We ran Boltzmann equation in r²SCAN+U on CuV2O6 (P-1) and found that its share of the lattice thermal conductivity that is tunnelling between modes at 300 K by the Boltzmann equation in r2SCAN+U is 7.59 % and its mean width of the phonons, as a share of their frequency, at 300 K by the Boltzmann equation in r2SCAN+U is 2.79 %.
Measurements on CaUO4 (R-3m) find a highest zone-centre phonon of 696 cm⁻¹ (Raman spectroscopy). When rhombohedral CaUO4 is calculated with DFT-HSE06, the highest vibration at Γ, without the longitudinal shift, in HSE06 is 727 cm⁻¹, the scattering efficiency of the strongest Raman line above 50 cm⁻¹ in HSE06 is 853.4 10⁻⁹ per cm and steradian, the scattering efficiency of all the Raman lines above 50 cm⁻¹, longitudinal ones aside, in HSE06 is 1664.2 10⁻⁹ per cm and steradian, the share of the strongest Raman line in the spectrum's area, in HSE06 is 51 % and the frequency of the strongest Raman line in HSE06 is 530 cm⁻¹.